{"compound": "NbCo2Cu", "space_group": "Fm-3m, no. 225", "method": "optB88-vdW", "volume [Å³ per atom]": 12.4}
{"compound": "Sc2HfSe4", "space_group": "Cmmm, no. 65", "method": "SevenNet-0 (machine-learned potential)", "volume [Å³ per atom]": 22.7}
{"compound": "L12 VCo3", "method": "LDA", "volume [Å³ per atom]": 10.1, "observed": "VCo3 (P6/mmm): volume = 11.21 Å³/atom (diffraction)"}
{"compound": "Mn3PdPt2Ni6", "space_group": "C2/m", "method": "r2SCAN+rVV10", "volume [Å³ per atom]": 12.4}